orthorhombic lead oxide PbO in No. 31, ultrathin sheet, 4L by rev-vdW-DF2 -> ionisation energy 4.8 eV
tetragonal lead tin oxide PbSnO$_2$ in No. 99, ultrathin sheet, 3L by DFT (r2SCAN) (remark: doubtful) -> ionisation energy 5.7 eV
(110)-oriented tetragonal scandium gallium aluminum nitride ScGaAl$_2$N$_4$ surface in No. 99, d$_{slab}$ = 10.7 Å by DFT (LDA) -> ionisation energy 4.4 eV
(11-20)-oriented trigonal B$_3$N$_2$P surface in No. 156, d$_{slab}$ = 8.3 Å by DFT (r2SCAN) -> ionisation energy 4.7 eV
(100)-oriented tetragonal scandium aluminum nitride Sc$_3$AlN$_4$ surface in No. 139, d$_{slab}$ = 11.0 Å by DFT (LDA) -> ionisation energy 4.0 eV
(10-10)-oriented wurtzite ZnO surface, d$_{slab}$ = 11.4 Å by DFT (LDA) -> ionisation energy 6.1 eV [measured: ionisation energy 7.82 eV ((10-10) face)]
(010)-oriented orthorhombic GeSiO$_4$ surface in No. 18, d$_{slab}$ = 4.7 Å by DFT (PBE) -> ionisation energy 7.7 eV
Hf4TiSnS12 in P-1, sheet, 1 layer by hybrid DFT (HSE06) -> ionisation energy 7.0 eV